Computed values

Within PET-OMat-S (machine-learned potential), monoclinic GaAlB2As3P in Pm, #6 is found to have a cell volume per atom of 18.0 Å3/atom.
trigonal GaB2P3 in P3m1, #156 (under 4 GPa) was studied in SevenNet-0 (machine-learned potential), where its cell volume per atom equals 13.7 Å3/atom.
AlB2-type calcium disilicide was studied in TM, where its cell volume per atom equals 19.6 Å3/atom. Measurements on CaSi2 (P-3m1) find a volume of 22.25 Å³/atom (diffraction).
Within EAM (force field), cubic MgZrCuAg in F-43m, #216 is found to have a cell volume per atom of 18.2 Å3/atom.
AlSb in P63/mmc (-2% biaxial strain in the (0001) plane) was studied in HSEsol, where its cell volume per atom equals 22.2 Å3/atom. When unstrained AlSb (F-43m) is measured, the volume is 28.86 Å³/atom (diffraction).
Within rVV10, KSnClI2 in P21/m is found to have a cell volume per atom of 35.7 Å3/atom.
tetragonal NiPtCu8 in P4/m, #83 (under biaxial strain of +1.6% in the (001) plane) was studied in EAM (force field), where its cell volume per atom equals 11.7 Å3/atom.
Within rVV10, monoclinic TiSn2Se6 in C2/m, #12 is found to have a cell volume per atom of 25.7 Å3/atom.
Within DFT-HSE06, NaClF6 in R-3 is found to have a cell volume per atom of 13.3 Å3/atom.
Within HSE12s, MnCo2Bi in Immm (remark: doubtful: this method may have relaxed the cell to another structure than the given one) is found to have a cell volume per atom of 18.3 Å3/atom.
hexagonal Cu3Ni in P63/mmc, #194 was studied in EAM (force field), where its cell volume per atom equals 11.8 Å3/atom.
orthorhombic SiH3Br (silyl bromide) in Pmn21, #31 was studied in rVV10, where its cell volume per atom equals 17.4 Å3/atom.
Within HSEsol, orthorhombic V4WRu in Cmmm, #65 is found to have a cell volume per atom of 13.1 Å3/atom.
Within DFT-r2SCAN, Ni3AgN in Pm-3m (+3% biaxial strain in the (001) plane) is found to have a cell volume per atom of 11.3 Å3/atom.
Within vdW-DF-C09, tetragonal ZrSiO4 (zirconium orthosilicate) in I41/amd, #141 is found to have a cell volume per atom of 11.0 Å3/atom. Experimentally, ZrSiO4 (I41/amd) has a volume of 10.90 Å³/atom (diffraction).
orthorhombic BaZnO2 (barium zinc oxide) in Cmcm, #63 (under biaxial strain of +1% in the (010) plane) was studied in DFT-PBEsol, where its cell volume per atom equals 15.3 Å3/atom. Measurements on unstrained BaZnO2 (P3121) find a volume of 16.84 Å³/atom (diffraction).